DFT results

| Compound | Space group | measured | Method | Result |
|---|---|---|---|---|
| orthorhombic Al3AsSe3 | Amm2 | - | r2SCAN+rVV10 | magnetic moment 0.00 μB per atom |
| CaCuO3 | Pm-3m | - | r2SCAN meta-GGA | cell volume per atom 10.5 A^3/atom |
| hexagonal Mg2N2Sr | P63/mmc | - | r2SCAN+rVV10 | cell volume per atom 14.2 A^3/atom |
| orthorhombic BaNRhRu | Pmmm | - | r2SCAN meta-GGA | mass per unit volume 7.27 g cm⁻³; atomisation energy per atom 4.73 eV/atom; DOS at E_F 0.63 per eV per atom |
| β-GaS | - | electronic permittivity = 5.3 (hexagonal, along c) | r2SCAN+rVV10 with independent particles and HSE06's gap | independent-particle electronic dielectric constant 6.17; difference in optical absorption threshold between polarizations 0.98 eV; maximum theoretical power conversion efficiency (PCE) of a solar absorber layer 500 nm thick 4.2 %; linear absorption coefficient at a wavelength of 589 nm 0.00 per μm |
| Nb5W | P-3m1 | - | isotropic Eliashberg theory in PBEsol | isotropic Eliashberg T_c 7.3 K |
| rhombohedral As3CsGeO6 | R3 | - | r2SCAN, averaged at 300 K | avg. m_h* 1.59 mₑ |
| InAlO2 | Pbca | - | HSE06 hybrid DFT | calculated smallest valence-to-conduction band separation at the same k-point 1.34 eV |
| RbLaSe2 | R-3m | - | r2SCAN+rVV10 | formation energy per atom -2.09 eV/atom |
| tetragonal Al2IrMg | P42/mnm | - | r2SCAN meta-GGA | current spin polarization (I_maj − I_min)/(I_maj + I_min) 0.0 %; smallest unscreened plasma frequency for any polarisation direction 1.58 eV; largest principal plasma frequency 1.76 eV; resistivity–MFP product 74.4 10⁻¹⁶ Ω m²; ρλ along the best axis 63.2 10⁻¹⁶ Ω m²; resistivity scaling figure of merit ρ_0 × λ (worst axis) 81.6 10⁻¹⁶ Ω m² |
| cubic Ca3S4Sn | Pm-3m | - | r2SCAN+rVV10 | magnetic moment 0.00 μB per atom |
| rhombohedral IPSr2 | R-3m | - | HSE06 with spin-orbit coupling | minimum direct gap minus fundamental gap from HSE06 with spin-orbit coupling 0.15 eV; E_g(HSE06) − E_g(HSE06+SOC) 0.04 eV |
| rhombohedral AlB2LuO6 | R-3 | - | r2SCAN meta-GGA | formation energy per atom -3.15 eV/atom |
| orthorhombic B4BeTi | Immm | - | r2SCAN meta-GGA | formation energy per atom -0.37 eV/atom |
| hexagonal BaCu3Te3 | P63/m | - | r2SCAN meta-GGA | cell volume per atom 24.2 A^3/atom |
| tetragonal LiMnSe2 | I41/amd | - | r2SCAN meta-GGA | mass per unit volume 4.81 g cm⁻³; energy above the lowest-energy combination of other phases 5 meV/atom; atomisation energy per atom 3.48 eV/atom; DOS at E_F 0.17 per eV per atom |
| olivine-type Ca2GeS4 | - | - | r2SCAN+rVV10 with independent particles and HSE06's gap, at long wavelengths | IPA birefringence Δn(0) in the static limit 0.058; static refractive index in the independent-particle approximation 2.11 |
| CaMo2Al20 | Fd-3m | - | r2SCAN meta-GGA | formation energy per atom -0.17 eV/atom |
| Ag3ICl4 | C2/m | - | r2SCAN+D4 | formation energy per atom -0.55 eV/atom |
| hexagonal B2Ir3Y | P6/mmm | - | r2SCAN meta-GGA | formation energy per atom -0.76 eV/atom |
| cubic Cl3MgRb | - | Cl3MgRb (6H, P63/mmc): density = 2.77 g/cm³ (single crystal) | r2SCAN+rVV10 | mass per unit volume 2.92 g cm⁻³; energy above the lowest-energy combination of other phases -9 meV/atom; atomisation energy per atom 3.62 eV/atom |
| monoclinic CaO3Se | P21/m | - | r2SCAN+rVV10 | magnetic moment 0.00 μB per atom |
| LiAlO2 | Fmm2 | LiAlO2 (P41212): volume = 10.43 Å³/atom (345 K, diffraction) | r2SCAN meta-GGA | cell volume per atom 12.6 A^3/atom |
| Y3CS2 | P-3m1 | - | DFT (PBEsol) | formation energy per atom -1.64 eV/atom |
| Ga4Al2O9 | C2/m | - | r2SCAN meta-GGA | formation energy per atom -2.49 eV/atom |
| RhAsTe | P213 | - | r2SCAN+rVV10 | magnetic moment 0.00 μB per atom |
| monoclinic Be4MgS5 | P21 | - | r2SCAN meta-GGA | mass per unit volume 2.31 g cm⁻³; energy above the lowest-energy combination of other phases 44 meV/atom; atomisation energy per atom 4.44 eV/atom |
| cubic BiLiTl2 | Fm-3m | - | r2SCAN meta-GGA | cell volume per atom 28.9 A^3/atom |
| monoclinic Cs2I6LaLi | C2/m | Cs2I6LaLi (elpasolite, Fm-3m): density = 4.3 g/cm³ (approximate value, Ce-doped) | r2SCAN+rVV10 | mass per unit volume 4.44 g cm⁻³; energy above the lowest-energy combination of other phases 12 meV/atom; atomisation energy per atom 3.31 eV/atom |
| La2C2I | C2/c | - | r2SCAN meta-GGA | calculated E_g 0.00 eV |
| LiSeH | Cc | - | r2SCAN+rVV10 | pressure derivative of the average refractive index (dn/dP) 30.62 10⁻³ per GPa; max. AOFM for longitudinal acoustic waves 41.49 10⁻¹⁵ s³/kg; maximum n⁷p²/(ρv) for Brillouin scattering 705.3 10⁻⁹ m² s/kg |
| monoclinic BiGaSe3 | Cm | - | a learned potential, harmonic, on a structure that the potential relaxed and DFT didn't | frequency of the softest zone-centre optic mode with a machine-learning interatomic potential (negative when imaginary) 14 cm⁻¹; highest zone-centre mode wavenumber from an ML force field neglecting LO/TO splitting 279 cm⁻¹; lowest vibrational wavenumber among modes that double the unit cell (machine-learned force field, negative when imaginary) -10 cm⁻¹; largest imaginary phonon frequency from a machine-learning potential (given as negative, 0 if none) -10 cm⁻¹; MLIP maximum phonon frequency 293 cm⁻¹ |